We ran PBEsol on the (11-20) facet of GeSiCSn [No. 160] (7.5 Å thick) (remark: doubtful: it includes the strain energy of another functional's geometry) and found that its surface energy is 1.2 J/m2.
When an aluminum-on-silicon substitution in MnP-type iridium monosilicide (1 of 16 replaced) is calculated with PBE, the lattice constant a is 5.620 Å, the lattice constant b is 3.206 Å, the lattice constant c is 6.388 Å, the mean distance from the doped site to its 8 nearest neighbours is 2.599 Å and the change in volume per atom is -0.158 %.
When the (010) facet of Nb2S5 [No. 59] (22.6 Å thick) is calculated with LDA, the mean distance to the nearest neighbour is 2.249 Å, the distance between the film's outermost nuclei is 20.47 Å and the shortest distance between two atoms is 2.143 Å.
We ran LDA on a free-standing 2D crystal of Sb2SeTe2 [No. 160] (2-layer-thick film) (remark: doubtful) and found that its electron affinity is 5.1 eV.
When LuGaO3 [No. 8] is calculated with WC (remark: doubtful), the hole mass (harmonic mean over directions) is 1.211 m_e.
When a rhodium-on-iridium substitution in IrTiO4 [No. 65] (1 of 4 replaced) is calculated with PBE, the density of states within about 0.4 eV of the Fermi level is 0.360 states/eV per atom.
When the (001) surface of GeSiO4 [P21/c] (4.7 Å film) is calculated with PBE, the mean distance to the nearest neighbour is 1.739 Å, the distance between the film's outermost nuclei is 3.888 Å and the shortest distance between two atoms is 1.682 Å.
When the (10-10) surface of wurtzite MgSe [P63mc] (18.3 Å film) is calculated with PET-MAD-S 1.6 (machine-learned potential), the surface energy is 0.5 J/m2.
When WGeSi [No. 107] is calculated with SevenNet-0 (machine-learned potential), the lowest optical phonon at the zone centre (negative if imaginary) is 103.0 cm⁻¹.
We ran PBEsol on a magnesium-on-tin substitution in SnSi6C [No. 1] (1 of 4 replaced) and found that its lattice constant a is 3.539 Å, its lattice constant b is 6.369 Å, its lattice constant c is 6.716 Å, its mean distance from the doped site to its 4 nearest neighbours is 2.733 Å and its change in volume per atom is -2.037 %.
We ran r2SCAN on neutral lithium at an interstitial site in Ta2AsP [No. 44] (relative to the pure elements, supercell of 36 atoms) (remark: doubtful: it includes the strain energy of another functional's geometry) and found that its defect formation energy is 1.1 eV.
We ran PBE on L12 Ni3Pt [No. 221] and found that its lattice constant a is 3.655 Å. As measured, it has a = 3.646 Å (295 K).
When Hf3S5Se [No. 146] is calculated with LDA, the computed smallest direct gap is 1.308 eV. As measured, Hf3S5Se (alloy, P-3m1) has a band gap of 1.73 eV (300 K, optical absorption edge).
We ran MACE-MPA-0 (machine-learned potential) on RhCoNi3 [Imm2] and found that its volume is 12 Å³/atom.
We ran PBEsol on a thin film exposing the (11-20) face of NiAs (nickel monoarsenide) (t ≈ 7 Å, outermost Ni atoms replaced with Fe) and found that its work function is 5.0 eV.
When a free-standing 2D crystal of Ga2In2S3Te [No. 8] (1 ML) is calculated with PBE+D3(BJ), the cleavage energy is 0.3 J/m2.
When the (10-11) facet of SnSb2S2Te2 [No. 166] (10.6 Å thick) is calculated with r2SCAN (remark: doubtful: the gap is so narrow that the bands may be crossed or inverted), the computed smallest direct gap is 0.250 eV.
When the (010) facet of Ge2Sb2Te5 (GST-225) [No. 8] (6.0 Å thick) is calculated with HSE06, the ionization energy is 4.8 eV.
We ran revPBE on HfSiO4 (hafnium orthosilicate) [No. 65] (remark: doubtful: it includes the strain energy of another functional's geometry) and found that its energy of formation is -2.7 eV/atom. Experiment gives HfSiO4 (I41/amd) a formation enthalpy of -2050 kJ/mol (powder, 298 K, drop solution calorimetry).
We ran r2SCAN on Mg substituting for Ag (site 3 of 8) in Ag12Sn3Sb [Pmm2] (4.17% Mg) and found that its density of states within about 0.4 eV of the Fermi level is 0.238 states/eV per atom.
We ran PBEsol on B1 indium(III) phosphide and found that its volume is 20 Å³/atom. As measured, InP (F-43m) has a volume of 25.03 Å³/atom (diffraction).
We ran PBEsol on PtIrGeSi [No. 26] and found that its volume is 15 Å³/atom.
When Al2ClF5 [No. 139] is calculated with PBEsol, the volume is 13 Å³/atom.
We ran PW91 on the (11-20) facet of GaInNSb [No. 160] (7.8 Å thick) and found that its ionization energy is 4.4 eV.
We ran WC on Al6O [No. 166] (remark: doubtful: it includes the strain energy of another functional's geometry) and found that its energy of formation is -0.4 eV/atom.
We ran PBE+D3(BJ) on a neutral vacancy on the chlorine sublattice in hexagonal cesium magnesium trichloride (relative to the pure elements, supercell of 30 atoms) (remark: doubtful: it includes the strain energy of another functional's geometry) and found that its defect formation energy is 4.6 eV.
We ran BLYP on Ti3Sb [Pm-3n] and found that its density of states within about 0.4 eV of the Fermi level is 1.493 states/eV per atom.
When the (100) facet of AlNaSi [No. 129] (10.2 Å thick) is calculated with AM05, the density of states within about 0.2 eV of the Fermi level is 0.162 states/eV per atom.
We ran HSE06@PBE on the (010) surface of Ga3PAs2 [Imm2] (18.0 Å film) and found that its electron affinity is 3.8 eV.
When W3Hf3C5 [No. 8] is calculated with PBEsol, the density of states within about 0.4 eV of the Fermi level is 0.352 states/eV per atom.
When the (110) surface of CsRbFCl [P4mm] (6.3 Å film) is calculated with PBE, the mean distance to the nearest neighbour is 2.825 Å, the distance between the film's outermost nuclei is 3.427 Å and the shortest distance between two atoms is 2.647 Å.
When MoWSeTe2S [No. 156] is calculated with r2SCAN+rVV10, the volume is 22 Å³/atom.